Simulation summary

* vanadium digermanide in P6₂22, (0001) surface, 10.9 Å thick film: DFT-PBEsol density of states within about 0.2 eV of the Fermi energy 0.775 states/eV per atom, spin polarisation near the Fermi level 5.49 %, highest spin moment of any atom 1.226 Bohr magnetons
* tantalum pentoxide in Pmmn, hafnium incorporated on the tantalum sublattice (HfTa), 12.5% Hf-doped: DFT-PBE (remark: doubtful: the moment doesn't fit the electron count, so bands are partly filled on this k-mesh) net μ_spin per cell 0.751 Bohr magnetons, highest spin moment of any atom 0.160 Bohr magnetons
* thallium pyrovanadate in P3̄m1, (101̄0) surface, 10.5 Å thick film: DFT-PBE computed lowest direct bandgap 2.773 eV
* InAlAsSb in R3m, (112̄0) surface, 4.4 Å thick film: DFT-PBEsol (remark: doubtful: it includes the strain energy of another functional's geometry) surface energy 0.41 J/m2
* α-manganese(II,III) oxide, sulfur incorporated on the oxygen sublattice (SO), 1 out of 16: RPBE (remark: not the ground state; doubtful: it includes the strain energy of another functional's geometry) substitution energy 2.48 eV
* GaAl2P3 in I-4m2, (100) surface, 7.8 Å film: DFT (LDA) electron affinity 4.52 eV
* B32 LiCd, (111) surface, 11.6 Å thick film: DFT-PBEsol E_vac − EF 3.10 eV
* Al4As2SbP in R3m, neutral As vacancy (site 1 of 2), 32-atom cell, from the pure elements: DFT-PBEsol (remark: doubtful: it includes the strain energy of another functional's geometry) formation energy 3.50 eV
* zinc-blende cadmium sulfide in F4̄3m: Stillinger-Weber (force field) cell volume per atom 24.8 Å³/atom [measured: volume 24.81 Å³/atom (diffraction)]
* LiHS in Pmc21, Br substituting for S (site 1 of 2), 1 in 8: DFT-PBEsol net μ_spin per cell 1 Bohr magnetons, highest spin moment of any atom 0.208 Bohr magnetons
* lithium nitride hydride in I4₁/a, (001) surface, 4.9 Å thick film: PBE0@PBE computed bandgap energy 2.67 eV
* Sc2Te3 in R-3m, sheet, 2 layers: DFT (LDA) ionization potential (IP) 5.39 eV
* HfPt2S6 in P-31m: SCAN (remark: doubtful: it includes the strain energy of another functional's geometry) formation energy per atom -0.88 eV per atom
* LaYNb2O8 in C2, P substituting for O (site 2 of 4), 12.5% P: vdW-DF computed HOMO-LUMO energy gap ΔEHL 0.186 eV
* TaW₃Ag in Cm: DFT-PBE cell volume per atom 16.7 Å³/atom
* Sc2Nb2AlGa3Sb4 in Cm: MACE-MPA-0 (machine-learned potential) formation energy per atom -0.29 eV per atom
* Sc₂AlN₃ in I4/mmm: DFT-PBE computed bandgap energy 0.32 eV
* rhombohedral antimony selenide, 2D form, layer number N = 1: PBE+D3 ionization potential (IP) 5.38 eV [measured: Sb2Se3 (orthorhombic, Pbnm setting, Pnma): ionisation energy 5.13 eV ((100) face, XPS valence band edge and secondary electron cut-off)]
* Sc4InN5 in Immm, (010) surface, 9.0 Å film: DFT-PBEsol electron affinity 3.28 eV
* TaTiSe₄ in P6̄m2, neutral titanium self-interstitial (Tiᵢ), relative to the pure elements, supercell of 24 atoms: PBE+D3(BJ) formation energy -2.53 eV
* MnFe₂CoNi₂ in P2/m: DFT (LDA) (remark: doubtful: it includes the strain energy of another functional's geometry) formation energy per atom 0.18 eV per atom
* orthorhombic MgSiN2 in Pna21, (100) surface, 13.3 Å film: DFT-PBE surface energy 1.87 J/m2
* RbLiS in P4/nmm, (100) surface, 13.1 Å thick film: HSE06@PBE computed lowest direct bandgap 3.277 eV
* Ru₃Pt in Imm2, neutral ruthenium vacancy defect (VRu) (next to 3 Pt and 9 Ru), 36-atom supercell: DFT-r2SCAN density of states within about 0.4 eV of the Fermi energy 1.062 states/eV per atom
* KCaCO₃F in P6̄m2, (112̄0) surface, 7.7 Å thick film: DFT-PBE surface energy 0.43 J/m2
* Ni₃Sn₂Sb₂ in C2/m, (110) surface, 11.3 Å thick film: vdW-DF-cx E_vac − EF 4.27 eV
* ScAlN₂ in P3m1, neutral scandium vacancy defect (VSc), 36-atom supercell: DFT-PBE net μ_spin per cell 1 Bohr magnetons, highest spin moment of any atom 0.496 Bohr magnetons
* Zn₂SeS in Pmn2₁, (100) surface, 3.9 Å thick film: DFT-PBE electron affinity 2.73 eV
* Cd₅S₂SeTe₂ in Cm, arsenic incorporated on the tellurium sublattice (AsTe) (site 2 of 2), 1 out of 6: DFT (LDA) (remark: doubtful: it includes the strain energy of another functional's geometry) substitution energy 1.12 eV
* ZnTiO₂Cl₂ in Pmm2, 2D form, layer number N = 1: LDA+U (remark: doubtful) electron affinity 4.98 eV
* GaAl₄P₅ in I4̄: HSE06@PBE computed bandgap energy 2.31 eV
* TaC in F-43m, (110) surface, 10.2 Å film: rev-vdW-DF2 E_vac − EF 4.33 eV [measured: TaC (Fm-3m): work function 4.38 eV]